Computed values

Al4CO4 (aluminium tetraoxycarbide) (Cmc2_1, No. 36) (uniaxial strain ∥ [100]: +1%) was studied in HSE06, where its calculated band gap equals 5.18 eV.
Zn2InPN4 (I-4) was studied in r²SCAN, where its calculated band gap equals 1.84 eV.
Within LDA, MnGeSe4 (C2/m, No. 12) (ferromagnetic (110) planes stacked antiferromagnetically) is found to have a calculated band gap of 0.00 eV.
cubic double perovskite barium yttrium niobate (ε = +1% along [111], all other strain components zero) was studied in HSE06@PBE, where its calculated band gap equals 4.87 eV. In experiments on unstrained Ba2YNbO6 (Fm-3m), the band gap is 3.8 eV (powder, diffuse reflectance).
Within HSE12s, Lu2Bi4O9 (C2/m, No. 12) is found to have a calculated band gap of 1.94 eV.
Y3ScO6 (R-3, No. 148) (biaxial ε_∥ = +0.75%, (10-10) plane) was studied in r²SCAN, where its calculated band gap equals 5.10 eV.
Within AM05, CoIn2 (Fm-3m) (on the lattice of PdIn2) is found to have a calculated band gap of 0.00 eV.
Sc2AlInSe6 (Cm) was studied in LDA, where its calculated band gap equals 0.44 eV.
Within OFR2, CoNiP (P4/nmm, No. 129) (biaxial ε_∥ = -1.5%, (100) plane) is found to have a calculated band gap of 0.00 eV.
Within HSE12, Co7Ir (P4/mmm, No. 123) (remark: doubtful: the cell isn't fully relaxed) is found to have a calculated band gap of 0.00 eV.
Within SCAN, TiNiGa (P-62m, No. 189) is found to have a calculated band gap of 0.00 eV.
Within M06-2X, PbCdSTe (R3m, No. 160) is found to have a calculated band gap of 3.16 eV.
CaPb3Ge2O8 (C2, No. 5) (uniaxial strain ∥ [010]: +1%) was studied in DD-r2SCANH, where its calculated band gap equals 4.81 eV.
Within HSE06, Cu2Ag3Sn (Cmmm, No. 65) is found to have a calculated band gap of 0.00 eV.
C18H16S2 (P2_1/c, No. 14) (at a pressure of 1.5 GPa) was studied in rVV10, where its calculated band gap equals 2.44 eV.
Within r²SCAN, NiAs-type niobium(II) sulfide (P6_3/mmc, No. 194) (uniaxial strain ∥ [1-100]: +3%) is found to have a calculated band gap of 0.00 eV.